DFT results

Q: What does r2SCAN give for HgCdBeS3 in P3m1?
A: The V/N is 21.7 Å³/atom.

Q: What does PBEsol give for ordered Mg0.25Zn0.75WO4 in P2?
A: The V/N is 10.9 Å³/atom.

Task: estimate the r2SCAN result for GeSe2 in I-42d.
Answer: V/N 28.2 Å³/atom

Task: estimate the HSE06 result for Pd2Cu3 in C2/m.
Answer: V/N 13.3 Å³/atom

Q: What does GFN1-xTB (tight binding) give for Mo3ReSe8 in P-6m2 (remark: doubtful: it relaxed to a cell whose proportions differ from the given one's by over 8%)?
A: The V/N is 19.9 Å³/atom.

Q: What does LDA give for Ga3Ti4 in P6/mmm?
A: The V/N is 14.8 Å³/atom.

Q: What does rVV10 give for InGeTe3 in P-31m?
A: The V/N is 33.0 Å³/atom.

Task: estimate the WC result for Ga2ZnY in P4/mmm.
Answer: V/N 18.3 Å³/atom

Task: estimate the HSE12s+SOC result for In2AuTi in P4/mmm (uniaxial [001] strain of -1.2%).
Answer: V/N 18.9 Å³/atom

Task: estimate the PET-OMat-S (machine-learned potential) result for In in R-3m.
Answer: V/N 34.6 Å³/atom
Experiment gives In (I4/mmm) a volume of 26.14 Å³/atom (diffraction).

Task: estimate the PBEsol result for Ba2Ga4TeSe7 in Pm.
Answer: V/N 28.8 Å³/atom

Q: What does SevenNet-l3i5 (machine-learned potential) give for ordered In0.4Al0.6As0.8Sb0.2 in R3m?
A: The V/N is 27.4 Å³/atom.

Task: estimate the r2SCAN result for AuAs3O8 in C2/m (remark: doubtful: two programs disagree under PBEsol).
Answer: V/N 14.4 Å³/atom

Task: estimate the HSE06 result for AlNaH2 in Cmcm.
Answer: V/N 15.7 Å³/atom

Q: What does LDA give for NbMoCN in R3m?
A: The V/N is 10.5 Å³/atom.

Task: estimate the r2SCAN result for GaLi3 in Fm-3m.
Answer: V/N 15.9 Å³/atom